{"formula": "InSc3N4 (100) surface", "sg": "I4/mmm", "case": "4.5 Å film", "xc": "HSE03", "CBM depth below vacuum [eV]": 2.27}
{"formula": "rock-salt PbTe (110) surface", "sg": "Fm-3m", "case": "9.2 Å film", "xc": "vdW-DF2", "CBM depth below vacuum [eV]": 3.98, "measured": "PbTe (cubic, Fm-3m): electron affinity 4.6 eV (298 K)"}
{"formula": "SnGe2Te3 (010) surface", "sg": "Cm", "case": "4.3 Å film", "xc": "DFT-PBE", "CBM depth below vacuum [eV]": 3.98}
{"formula": "wurtzite GaP (11-20) surface", "sg": "P63mc", "case": "5.8 Å film", "xc": "MS2", "CBM depth below vacuum [eV]": 4.53, "measured": "GaP (F-43m): electron affinity 3.8 eV"}
{"formula": "Ga2InP3 (110) surface", "sg": "Cmc21", "case": "3.9 Å film", "xc": "HSE06@PBE", "CBM depth below vacuum [eV]": 3.19}
{"formula": "Ge5S2Te3 (010) surface", "sg": "Cm", "case": "4.0 Å film", "xc": "DFT-PBEsol", "CBM depth below vacuum [eV]": 3.66}
{"formula": "orthorhombic SnSrO3 (100) surface", "sg": "Pnma", "case": "8.7 Å film", "xc": "DFT-PBEsol", "CBM depth below vacuum [eV]": 4.59}
{"formula": "ZrSiC2 (11-20) surface", "sg": "R3m", "case": "6.6 Å film", "xc": "DFT (LDA)", "CBM depth below vacuum [eV]": 3.23}
{"formula": "Ni2Cl3Br", "sg": "C2/m", "case": "2D form, 2 layers", "xc": "r2SCAN+rVV10", "CBM depth below vacuum [eV]": 5.03}
{"formula": "cubic diamond (C)", "case": "(110) face, 3.8 Å film, hydrogen-capped", "xc": "DFT-PBE", "CBM depth below vacuum [eV]": 1.11}
{"formula": "PbSnSeTe", "sg": "R3m", "case": "(11-20) surface, 6.7 Å film", "xc": "PBE0@PBE", "CBM depth below vacuum [eV]": 3.61}
{"formula": "AlGaTe2", "sg": "P3m1", "case": "2D form, 1 layer", "xc": "r2SCAN+D3(BJ)", "remark": "doubtful", "CBM depth below vacuum [eV]": 3.15}
{"formula": "Bi4Sb2Te9", "case": "sheet", "xc": "DFT-PBEsol", "CBM depth below vacuum [eV]": 4.41}
{"formula": "KI (001) surface", "sg": "Fm-3m", "case": "7.0 Å film", "xc": "DFT (LDA)", "CBM depth below vacuum [eV]": 1.91, "measured": "KI (Fm-3m): electron affinity 1.1 eV"}
{"formula": "Ga2AsSb", "sg": "P3m1", "case": "(11-20) surface, 6.3 Å film", "xc": "vdW-DF2", "CBM depth below vacuum [eV]": 4.57}
{"formula": "sinoite (Si2N2O)", "case": "(010) face, 8.3 Å film", "xc": "DFT-PBE", "CBM depth below vacuum [eV]": 3.33}